Computed values

PET-MAD-S 1.6+D3(BJ) (machine-learned potential) predicts that gallium(II) sulfide (R-3m, #166) (-3% uniaxial deformation along [1-100]) (remark: without LO-TO splitting) has a top zone-centre optical mode of 374 cm⁻¹. Measurements on GaS (3R rhombohedral R-3m) find a highest zone-centre phonon of 362 cm⁻¹ (film, Raman). MACE-MPA-0 (machine-learned potential) predicts that In2CS (P3m1, #156) (-1% biaxial strain parallel to (0001)) (remark: without LO-TO splitting) has a top zone-centre optical mode of 451 cm⁻¹. GLLB-SC predicts that GeSi3 (Cm, #8) (+1% uniaxial deformation along [100]) has a m_h* (harmonic average over directions) of 0.200 mₑ. LDA gives trigonal barium disilicide (P-3m1, #164) (at a pressure of 4 GPa) an average volume per atom of 22.8 Å3/atom. In experiments on BaSi2 (P-3m1) at ambient pressure, the volume is 25.20 Å³/atom (diffraction). PBE predicts that KTaO3 (Pm-3m) (-3% biaxial strain in the (001) plane, other dimensions held) has an energy relative to the unstrained structure of 41.28 meV per atom and an average in-plane stress (tensile positive) of -17.86 GPa. rev-vdW-DF2 gives Pb8S3Se5 (Pm) (-1.6% biaxial strain in the (001) plane) a largest Pb–ligand distance in the first coordination shell of 3.212 angstrom and an ε_zz (z normal to the (001) plane) of 0.369 %. PBEsol gives YGdCuO4 (Cmcm) (on the lattice of LaGdCuO4) a mean nearest-neighbor separation of 2.137 angstrom and a mean distance d_avg of the 8 nearest atoms from the Y site of 2.490 angstrom. PBEsol predicts that In2GaAlSb4 (Pmm2, #25) has a lowest q = 0 optical phonon frequency ν_opt (minus sign if imaginary) of 41.18 cm⁻¹.